{"compound": "Ti₂CuAg₃ intermetallic", "space_group": "#187", "system": "+1.5% biaxial strain in the (11-20) plane", "method": "DFT-HSE06", "atomic volume [Å³/atom]": 16.4}
{"compound": "CuNbO3", "space_group": "C2/m", "system": "-3% biaxial strain in the (100) plane", "experiment": "unstrained CuNbO3 (C2/m): volume = 13.54 Å³/atom (diffraction)", "method": "DFT-r2SCAN", "atomic volume [Å³/atom]": 13.1}
{"compound": "HgZn₄SSe₄", "space_group": "#160", "system": "+0.5% biaxial strain in the (10-10) plane", "method": "CAM-B3LYP", "atomic volume [Å³/atom]": 23.9}
{"compound": "LiYSe₂ (lithium yttrium selenide)", "space_group": "#123", "method": "PET-MAD-S 1.6 (machine-learned potential)", "atomic volume [Å³/atom]": 23.1}
{"compound": "CsRb₂InBr₄ (cesium rubidium indium bromide)", "space_group": "#10", "method": "DFT-HSE06", "atomic volume [Å³/atom]": 43.0}
{"compound": "ordered Mg₀.₇₅Hg₀.₂₅Se", "space_group": "#215", "system": "+1.6% biaxial strain in the (111) plane", "method": "DFT-r2SCAN", "atomic volume [Å³/atom]": 27.5}
{"compound": "SrCaRh₂Zn intermetallic", "space_group": "#44", "method": "MS-PBEl", "atomic volume [Å³/atom]": 21.8}
{"compound": "SnPb₃S₃Se", "space_group": "#160", "method": "DFT (LDA)", "atomic volume [Å³/atom]": 24.8}
{"compound": "MoPt2Ni2", "space_group": "C2/m", "method": "DFT-r2SCAN", "atomic volume [Å³/atom]": 13.4}
{"compound": "LaSi₂Sb", "space_group": "#123", "method": "PET-OMat-S (machine-learned potential)", "atomic volume [Å³/atom]": 22.7}
{"compound": "BeCdSi₂As₄", "space_group": "#82", "system": "-2.25% uniaxial strain along [001]", "method": "DFT-HSE06", "atomic volume [Å³/atom]": 21.2}
{"compound": "Mg2Ir2P", "space_group": "P4/mbm", "method": "PET-OMat-S (machine-learned potential)", "atomic volume [Å³/atom]": 16.4}
{"compound": "CdMgSeTe", "space_group": "#24", "method": "PET-MAD-S 1.6+D3(BJ) (machine-learned potential)", "atomic volume [Å³/atom]": 30.3}
{"compound": "ZrW2O8", "space_group": "P-3m1", "experiment": "ZrW2O8 (P213): volume = 17.44 Å³/atom (diffraction)", "method": "HSE06+D3", "remark": "doubtful: two programs disagree under rVV10", "atomic volume [Å³/atom]": 16.8}
{"compound": "D022 niobium trialuminide", "method": "r²SCAN-L", "atomic volume [Å³/atom]": 15.6}
{"compound": "RaAlInTe₄ (radium aluminum indium telluride)", "space_group": "#23", "method": "PET-MAD-S 1.6 (machine-learned potential)", "atomic volume [Å³/atom]": 39.3}
{"compound": "AgIn₂AsS₂", "space_group": "#119", "system": "at 1 GPa", "method": "DFT (LDA)", "atomic volume [Å³/atom]": 24.1}
{"compound": "Zn₅OSe₄", "space_group": "#119", "method": "DFT-PBEsol", "atomic volume [Å³/atom]": 19.7}
{"compound": "BaNiPF", "space_group": "P4/nmm", "method": "HISS", "atomic volume [Å³/atom]": 18.9}
{"compound": "La₃SnO (lanthanum tin oxide)", "space_group": "#44", "method": "BLYP", "atomic volume [Å³/atom]": 30.0}
{"compound": "LaBi₂As (lanthanum bismuth arsenide)", "space_group": "#12", "method": "SOGGA11", "atomic volume [Å³/atom]": 27.5}
{"compound": "SrHfSb (strontium hafnium antimonide)", "space_group": "#139", "method": "SG4", "atomic volume [Å³/atom]": 28.4}
{"compound": "ordered Mg₀.₅Zn₀.₅O", "space_group": "#160", "system": "+3.6% biaxial strain in the (10-10) plane", "method": "DFT (LDA)", "atomic volume [Å³/atom]": 11.9}
{"compound": "MgHf₂B₆ (magnesium hafnium boride)", "space_group": "#191", "method": "r²SCAN+SOC", "atomic volume [Å³/atom]": 9.8}